Computed values

## monoclinic calcium sulfite (CaSO3) [P21/c]
MACE-MPA-0 (machine-learned potential) results
bulk modulus: 64 GPa

## tetragonal Al2ZnSiN4 [I-42m], constrained to the ZnAl2GeN4 lattice
optPBE-vdW results
bulk modulus: 154 GPa

## monoclinic In2Al3N2Sb3 [Cm]
PET-OMat-S (machine-learned potential) results
bulk modulus: 63 GPa

## tetragonal cesium potassium calcium antimonide CsKCa2Sb2 [P4mm]
LDA+SOC results
bulk modulus: 22 GPa

## monoclinic copper indium telluride (CuInTe2) [Pm]
rev-vdW-DF2 results
remark: doubtful: the cell is unstable against strain in DFT
bulk modulus: 23 GPa
expt.: CuInTe2 (chalcopyrite, I-42d): bulk modulus 36 GPa

## trigonal iron aluminum germanide Fe9Al2Ge [P-3m1]
MACE-MPA-0 (machine-learned potential) results
bulk modulus: 168 GPa

## cubic Cd3SbCl3 [Pm-3m]
PET-OMat-S (machine-learned potential) results
bulk modulus: 39 GPa

## NiCu6 [C2/m]
EAM (force field) results
bulk modulus: 135 GPa

## tetragonal MnNi6Zn intermetallic [P4/mmm]
SevenNet-l3i5 (machine-learned potential) results
bulk modulus: 139 GPa

## tetragonal ScHf4Tl5 intermetallic [P4/mmm]
PET-OMat-S (machine-learned potential) results
bulk modulus: 82 GPa

## ZnBe2S3 [Cc]
PET-MAD-S 1.6 (machine-learned potential) results
bulk modulus: 86 GPa

## Al2Se3S2 [Cm], on the lattice of Ga2Se3S2
PBEsol results
bulk modulus: 25 GPa

## tetragonal CdHgSeTe [P-4m2]
Stillinger-Weber (force field) results
bulk modulus: 47 GPa

## Ti3V3MoCo [Fmmm]
MACE-MPA-0 (machine-learned potential) results
remark: doubtful: the cell is unstable against strain in DFT
bulk modulus: 137 GPa

## hexagonal La3Rh2NiSn3 intermetallic [P-62m]
r2SCAN results
bulk modulus: 96 GPa

## monoclinic NbRbP2O8 [C2/m]
PET-OMAD-S (machine-learned potential) results
remark: doubtful: the cell is unstable against strain in DFT
bulk modulus: 27 GPa

## tetragonal RuIn3 intermetallic [P42/mnm]
BEEF-vdW results
bulk modulus: 76 GPa

## tetragonal MgTaPt6 intermetallic [P4/mmm]
PBEsol results
bulk modulus: 246 GPa

## SnTe2 [I4/mcm], on the lattice of PbTe2
PBEsol results
bulk modulus: 36 GPa

## Ti2Nb5 [C2/m]
MACE-MPA-0 (machine-learned potential) results
bulk modulus: 123 GPa

## RuCo2Pt5Ni2 [P2/m]
PBEsol results
bulk modulus: 262 GPa

## tetragonal CaPdIn6 intermetallic [P4/mmm]
PET-OMAD-S (machine-learned potential) results
bulk modulus: 53 GPa

## Hf2CrMoN2 [Amm2]
PET-OMat-S (machine-learned potential) results
bulk modulus: 211 GPa

## cubic rubidium niobium chloride Rb2NbCl6 [Fm-3m]
AM05 results
bulk modulus: 11 GPa

## cubic manganese aluminum (MnAl) [Pm-3m]
CHGNet 0.3.0 (machine-learned potential) results
remark: doubtful: the cell is unstable against strain in DFT
bulk modulus: 95 GPa

## hexagonal ScAgGa intermetallic [P-62m]
PET-OMat-S (machine-learned potential) results
bulk modulus: 83 GPa

## orthorhombic potassium lead arsenide K2PbAs2 [Ibam]
PBEsol results
bulk modulus: 19 GPa

## cubic europium hexaboride (EuB6) [Pm-3m]
PBEsol results
bulk modulus: 160 GPa
expt.: bulk modulus 139 GPa (powder, 295 K, synchrotron X-ray diffraction to 30 GPa in neon)

## tetragonal Mg2Hg2S3Te [P4mm]
PET-OMat-S (machine-learned potential) results
bulk modulus: 46 GPa

## trigonal Ta2Li2Se3S [P3m1]
r2SCAN results
bulk modulus: 79 GPa

## Zr2FeSi2 [C2/m]
PBEsol results
bulk modulus: 169 GPa

## cubic lithium hafnium cobalt germanide LiHfCoGe [F-43m]
r2SCAN results
bulk modulus: 151 GPa